Computed values

| Compound | Space group | Case | Functional | Remark | Result | measured |
|---|---|---|---|---|---|---|
| ordered InP₀.₅As₀.₅ | #115 | +1.6% biaxial strain in (110), no Poisson relaxation | PET-MAD-S 1.6+D3(BJ) (machine-learned potential) | without LO-TO splitting | ω_max(Γ) 285 cm^-1 | - |
| alpha-zirconium monosilicide | - | - | PET-OMAD-S (machine-learned potential) | - | min. optical phonon freq. at Γ (imag. as negative) 144.9 cm^-1 | - |
| zinc-blende gallium phosphide | - | - | r²SCAN | - | ν (Hill average) 0.225; Vickers hardness HV from an empirical formula 8.947 GPa; polycrystalline P-wave velocity 6.362 km s⁻¹; polycrystalline transverse sound velocity 3.790 km s⁻¹; Debye temperature from elastic wave velocities 458.1 K | Poisson's ratio = 0.31 (single crystal), Vickers hardness = 9.22 GPa (sphalerite, 50 g load, square pyramid), longitudinal speed of sound = 6.32 km/s (298 K), transverse speed of sound = 3.75 km/s, Debye temperature = 444 K (from the low-temperature elastic constants, on a single crystal) |
| Ni3Sn3Sb | Cm | +1.5% biaxial strain in the (100) plane, other dimensions held | PET-OMat-S (machine-learned potential) | - | strain energy 5.794 meV per atom; mean in-plane stress σ∥ (positive = tensile) 3.216 GPa | - |
| InCuAgCo₃ | #156 | - | GGA-PBE | - | electronic density of states near the Fermi level (within about 0.2 eV) 1.398 states/eV per atom; spin polarization near the Fermi level -69.00 %; max. atomic spin moment ms 1.397 μB | - |
| ZnK₄P₂ | #166 | +1% biaxial strain parallel to (0001) | GGA-PBEsol | - | (0001) out-of-plane strain -0.343 % | - |
| SnLa₂SrO₆ | #14 | at 3 GPa | GGA-PBEsol | - | atomic volume 15 Å3/atom | - |
| C₃Hf₃N₈ | #44 | - | r²SCAN | - | formation enthalpy -0.2 eV per atom | - |
| wurtzite gallium nitride | - | - | PET-OMat-S (machine-learned potential) | - | compression modulus 171 GPa | bulk modulus = 207 GPa (wurtzite, single crystal, X-ray diffraction) |
| Al | Fm-3m | - | GGA-PBE | - | electronic density of states near the Fermi level (within about 0.2 eV) 0.395 states/eV per atom; Fermi-surface average of vF 15.06 10⁵ m/s; modulus of rigidity (Hill average) 31.54 GPa; VRH-averaged elastic modulus E 83.44 GPa; elastic stiffness c11 114.4 GPa; elastic stiffness c12 60.46 GPa | shear modulus = 25 GPa (approximate), Young's modulus = 69 GPa (bulk), C11 = 107 GPa (single crystal, 300 K), C12 = 60.8 GPa (fcc, single crystal) |
| vanadium ditelluride | - | 2D sheet | LDA | without LO-TO splitting | ω_max(Γ) 320 cm^-1 | - |
| SrPb₂P₂O₈ | #166 | - | revTPSS | - | computed minimum direct band gap 4.135 eV | - |
| Fe | Im-3m | started as Fmmm | SevenNet-l3i5 (machine-learned potential) | - | atomic volume 11 Å3/atom | volume = 11.77 Å³/atom (300 K, diffraction) |
| BiMnVO6 | P42nm | - | PBE+U | - | cell parameter a 4.823 Å; c-axis length 9.435 Å | - |
| ordered W₀.₅Mo₀.₅Se₂ | - | 2D sheet | GGA-PBE | - | directional harmonic mean hole mass ⟨1/mh*⟩⁻¹ 0.538 m_e | - |
| ordered HfTe₁.₅Se₀.₅ | - | 2D sheet | GGA-PBE | - | formation enthalpy -1.0 eV per atom | - |